{"formula": "BrSbSe", "sg": "F-43m", "xc": "r²SCAN+rVV10", "ΔE_f [eV atom⁻¹]": -0.45}
{"formula": "SbF3", "sg": "R3m", "xc": "r²SCAN+rVV10", "ΔE_f [eV atom⁻¹]": -2.50, "experimental value": "SbF3 (orthorhombic, Ama2): formation enthalpy = -915.5 kJ/mol, or -2.372 eV/atom (298 K)"}
{"formula": "BaRhH3", "sg": "Pm-3m", "xc": "r²SCAN", "ΔE_f [eV atom⁻¹]": -0.52}
{"formula": "AlF4K", "sg": "P4/mbm", "xc": "r²SCAN+rVV10", "ΔE_f [eV atom⁻¹]": -3.69}
{"formula": "NaNbSTe", "sg": "R3m", "xc": "r²SCAN", "ΔE_f [eV atom⁻¹]": -1.05}
{"formula": "TbCd3", "sg": "P63/mmc", "xc": "r²SCAN", "ΔE_f [eV atom⁻¹]": -0.34}
{"formula": "PbSnBr2", "sg": "R-3m", "xc": "r²SCAN+rVV10", "ΔE_f [eV atom⁻¹]": -0.34}
{"formula": "Bi2ClLuO4", "sg": "P4/mmm", "xc": "r²SCAN+D4", "ΔE_f [eV atom⁻¹]": -2.27}
{"formula": "BiIPt", "sg": "R-3m", "xc": "r²SCAN+rVV10", "ΔE_f [eV atom⁻¹]": -0.17}
{"formula": "B2CdO6Ti", "sg": "R-3", "xc": "r²SCAN+rVV10", "ΔE_f [eV atom⁻¹]": -2.63}
{"formula": "BaS3Th", "sg": "Cmcm", "xc": "HSE", "ΔE_f [eV atom⁻¹]": -2.27}
{"formula": "PbS19Sn2Zn19", "sg": "P3m1", "xc": "r²SCAN", "ΔE_f [eV atom⁻¹]": -0.87}
{"formula": "cubic F6K2Si", "sg": "Fm-3m", "xc": "vdW-DF-cx", "ΔE_f [eV atom⁻¹]": -3.24, "experimental value": "formation enthalpy = -2956 kJ/mol (298.15 K, National Bureau of Standards evaluated thermochemical data)"}
{"formula": "CaO4Rb2Si", "sg": "I-4", "xc": "r²SCAN", "ΔE_f [eV atom⁻¹]": -2.66}
{"formula": "MoSSe", "sg": "P-6m2", "xc": "HSE06+D3", "ΔE_f [eV atom⁻¹]": -0.84}
{"formula": "F8Lu2Pb", "sg": "C2/m", "xc": "r²SCAN", "ΔE_f [eV atom⁻¹]": -3.90}
{"formula": "TiVH2", "sg": "P2/m", "xc": "r²SCAN", "ΔE_f [eV atom⁻¹]": -0.31}
{"formula": "CsSH", "sg": "I4/m", "xc": "r²SCAN+rVV10", "ΔE_f [eV atom⁻¹]": -0.97, "experimental value": "CsSH (Pm-3m): formation enthalpy = -263 kJ/mol (298 K)"}
{"formula": "Be3FeSi2Ti3", "sg": "P-62m", "case": "no spin", "xc": "r²SCAN", "ΔE_f [eV atom⁻¹]": -0.40}
{"formula": "BaInPF", "sg": "R-3m", "xc": "r²SCAN", "ΔE_f [eV atom⁻¹]": -2.03}
{"formula": "AgCNO", "sg": "P2_1/m", "xc": "r²SCAN+D4", "ΔE_f [eV atom⁻¹]": -0.29, "experimental value": "formation enthalpy = -22.8 kcal/mol (cyanate, 298 K)"}
{"formula": "Bi6LiTe2", "sg": "P-3m1", "xc": "GGA-PBEsol", "ΔE_f [eV atom⁻¹]": -0.12}
{"formula": "GaAl3", "sg": "Pm-3m", "xc": "r²SCAN", "ΔE_f [eV atom⁻¹]": 0.06}
{"formula": "CoCuSiTi", "sg": "F-43m", "xc": "r²SCAN+rVV10", "ΔE_f [eV atom⁻¹]": -0.42}
{"formula": "ScSn2", "sg": "I4_1/amd", "xc": "r²SCAN", "ΔE_f [eV atom⁻¹]": -0.47}
{"formula": "GaK3Sr", "sg": "P-3m1", "xc": "r²SCAN", "ΔE_f [eV atom⁻¹]": -0.17}
{"formula": "Cu4NaP2", "sg": "R-3m", "xc": "r²SCAN", "ΔE_f [eV atom⁻¹]": -0.24}
{"formula": "CoP3W2", "sg": "R-3m", "xc": "r²SCAN", "ΔE_f [eV atom⁻¹]": -0.29}
{"formula": "AgI", "sg": "P3m1", "xc": "r²SCAN", "ΔE_f [eV atom⁻¹]": -0.27, "experimental value": "AgI (phase not stated): formation enthalpy = -61.8 kJ/mol, or -0.32 eV/atom (298 K)"}
{"formula": "BrLuO5Ti2", "sg": "Cm", "xc": "r²SCAN", "ΔE_f [eV atom⁻¹]": -3.24}
{"formula": "PdSbSr", "sg": "P-6m2", "xc": "r²SCAN+rVV10", "ΔE_f [eV atom⁻¹]": -1.00}
{"formula": "PdSn2", "sg": "Fm-3m", "xc": "r²SCAN", "ΔE_f [eV atom⁻¹]": -0.34, "experimental value": "PdSn2 (I41/acd): formation enthalpy = -150 kJ/mol, or -0.518 eV per atom (at 300 K, by direct drop calorimetry)"}